* C6H11F6N2P (No. 14), external pressure of 2 GPa: r2SCAN+rVV10 conduction-band effective mass 3.35 m₀
* Ni2Sc (No. 227), under uniaxial strain of -2% in the [001] direction: DFT (r2SCAN) D_calc 6.751 g/cm^3, average nearest-neighbor distance 2.536 Å, minimum first-shell distance around Sc 2.797 Å, longest Sc bond length in the first coordination shell 2.961 Å, avg. transverse strain εT 0.749 %
* Ga5Fe2Ba (No. 71): hybrid DFT (HSE06) density of states within about 0.2 eV of the Fermi energy 0.324 states/eV per atom, spin polarization near the Fermi level -12.90 %, largest local magnetic moment (spin contribution) 2.914 μB
* Zn2Ru4HfGe (No. 123): DFT (PBEsol) calculated bandgap 0.0 eV
* In2Co (No. 36), external pressure of 7.5 GPa: HLE17 density of states within about 0.2 eV of the Fermi energy 0.564 states/eV per atom
* Al8Pt4IrAg (No. 10): DFT (r2SCAN) D_calc 9.915 g/cm^3, average nearest-neighbor distance 2.531 Å, a 7.319 Å, b lattice parameter 4.259 Å, lattice constant c 7.397 Å, cell angle beta (conventional cell) 109.7 °
* ReW3O12 (No. 8): DFT (r2SCAN) mean atomic volume 14 Å³/atom
* L10-ordered AuFe: r2SCAN+SOC density of states within about 0.2 eV of the Fermi energy 0.576 states/eV per atom, largest local magnetic moment (spin contribution) 3.160 μB, maximum absolute m_orb over all atomic sites 0.049 μB; vs measured: AuFe (P4/mmm): ordered moment = 2.5 μB (film, for Fe)
* GaScN2 (P-3m1), on the lattice of GaAlN2: HSE06+D3 calculated minimum vertical band gap 3.650 eV
* Ce2NOCl (No. 156): DFT (PBEsol) (remark: without LO-TO splitting) ω_max(Γ) 429 cm^-1
* Ta3W3Ti2 (Immm): hybrid DFT (HSE06) mean atomic volume 17 Å³/atom
* V3Ti3C4 (No. 156): DFT (r2SCAN) magnetic moment per atom 0.1 μB/atom